{"compound": "cubic Zr₆GeSb", "space_group": "Pm3̄, no. 200", "method": "DFT-PBEsol", "Poisson's ratio (Voigt–Reuss–Hill average)": 0.324, "aggregate compressional wave velocity VP [km s⁻¹]": 4.851, "polycrystalline transverse sound velocity [km s⁻¹]": 2.475, "θD from elastic constants [K]": 301.3}
{"compound": "monoclinic Bi₇O₅F₁₁", "space_group": "C2, no. 5", "method": "SevenNet-l3i5 (machine-learned potential)", "cell volume per atom [A^3/atom]": 15, "experimental value": "volume = 14.85 Å³/atom (293 K, diffraction)"}
{"compound": "monoclinic Ba₄Ca₂SnGeTe₈", "space_group": "C2/m, no. 12", "method": "DFT (r2SCAN)", "calculated VBM–CBM gap [eV]": 1.8}
{"compound": "triclinic K₂Sn₄SeS₇", "space_group": "P1, no. 1", "system": "(010)-plane biaxial strain: +3%, cell clamped out of plane", "method": "hybrid DFT (HSE06)", "calculated min. direct gap [eV]": 2.811}
{"compound": "TaW5Mo4", "space_group": "P4/mmm", "method": "DFT (LDA)", "remark": "doubtful", "D(E) averaged from about 0.2 eV below to about 0.2 eV above EF [states/eV per atom]": 0.581}
{"compound": "orthorhombic CdCoF₅", "space_group": "Immm, no. 71", "method": "DFT-PBEsol", "enthalpy of formation [eV per atom]": -1.9}
{"compound": "tetragonal Hf₄CuNi₃Ge₈", "space_group": "I4̄2m, no. 121", "method": "DFT-PBEsol", "cell volume per atom [A^3/atom]": 16}
{"compound": "LaNiGa3", "space_group": "I4mm", "method": "BLYP", "D(E) averaged from about 0.2 eV below to about 0.2 eV above EF [states/eV per atom]": 0.498}
{"compound": "monoclinic C₆H₄S₄", "space_group": "P2₁/c, no. 14", "system": "at p = 1.5 GPa", "method": "rVV10", "remark": "without LO-TO splitting", "highest-frequency Γ mode without LO–TO splitting [1/cm]": 3151}
{"compound": "Mn2Pd12BiSb", "space_group": "I4/mmm", "system": "spins ferromagnetic", "method": "DFT-PBEsol", "enthalpy of formation [eV per atom]": -0.3}
{"compound": "ilmenite-type magnesium metastannate", "space_group": "R3̄, no. 148", "method": "DFT (r2SCAN)", "cell length a [angstrom]": 5.266, "length of lattice vector c [angstrom]": 14.09, "ρ [g/cm3]": 5.623, "average distance from each atom to its closest neighbor [angstrom]": 2.040, "experimental value": "a = 5.25, c = 14.09 Å (ilmenite, X-ray diffraction)"}
{"compound": "InAl7P2As6", "space_group": "Pm", "method": "DFT-PBEsol", "hole effective mass (harmonic mean over directions) [m_e]": 0.257}
{"compound": "monoclinic Pb₆Zn₄Se₄TeS₅", "space_group": "Pm, no. 6", "method": "DFT-PBEsol", "enthalpy of formation [eV per atom]": -0.5}
{"compound": "monoclinic MgCuGaTe₃", "space_group": "Cm, no. 8", "method": "WC", "remark": "doubtful: it includes the strain energy of another functional's geometry", "enthalpy of formation [eV per atom]": -0.4}
{"compound": "tetragonal GaAl₄Sb₂As₃", "space_group": "I4̄m2, no. 119", "method": "SG4", "wavenumber of the lowest-lying optical phonon at the Brillouin zone centre (negative if imaginary) [1/cm]": 42.75}
{"compound": "monoclinic Cu₂CdGeSeS₃", "space_group": "Cm, no. 8", "system": "Cm ordered phase, 67% dissimilar pairs", "method": "hybrid DFT (HSE06)", "cell length a [angstrom]": 7.921, "length of lattice vector b [angstrom]": 7.880, "length of lattice vector c [angstrom]": 6.626, "ρ [g/cm3]": 4.846, "average distance from each atom to its closest neighbor [angstrom]": 2.315}
{"compound": "tetragonal CdSiN₂", "space_group": "I4̄2d, no. 122", "method": "hybrid DFT (HSE06)", "cell volume per atom [A^3/atom]": 12}
{"compound": "orthorhombic In₃N₂P", "space_group": "Cmc2₁, no. 36", "method": "vdW-DF-C09", "remark": "doubtful: it includes the strain energy of another functional's geometry", "enthalpy of formation [eV per atom]": -0.2}
{"compound": "orthorhombic C₁₄H₈N₂Se₃", "space_group": "Pca2₁, no. 29", "system": "at p = 4 GPa", "method": "HSE06+D3", "cell length a [angstrom]": 14.62, "length of lattice vector b [angstrom]": 12.27, "length of lattice vector c [angstrom]": 6.188, "ρ [g/cm3]": 2.639, "average distance from each atom to its closest neighbor [angstrom]": 1.240, "d_min(N–first shell) [angstrom]": 1.321, "experimental value": "C14H8N2Se3 (Pca21): a = 16.166, b = 12.751, c = 6.638 Å (296 K, diffraction, on the paper's own axes)"}
{"compound": "α-KrF2", "space_group": "I4/mmm", "method": "DD-RSH-CAM", "calculated VBM–CBM gap [eV]": 8.4}
{"compound": "tetragonal RbNa₂MnO₄", "space_group": "I4̄, no. 82", "method": "DD-r2SCANH", "calculated VBM–CBM gap [eV]": 5.2}
{"compound": "trigonal KTlZn₂As₂", "space_group": "P3̄m1, no. 164", "method": "hybrid DFT (HSE06)", "calculated min. direct gap [eV]": 1.311}
{"compound": "tetragonal WRu₈", "space_group": "I4/mmm, no. 139", "method": "GFN1-xTB (tight binding)", "Hill-averaged shear modulus GH [GPa]": 143.1, "Young's modulus (Voigt–Reuss–Hill average) [GPa]": 352.6, "elastic modulus C11 [GPa]": 450.1, "elastic modulus C12 [GPa]": 59.08, "elastic modulus C13 [GPa]": 152.8, "elastic modulus C33 [GPa]": 345.0}
{"compound": "Hf2Co6C", "space_group": "Fm-3m", "method": "DFT (r2SCAN)", "cell volume per atom [A^3/atom]": 11}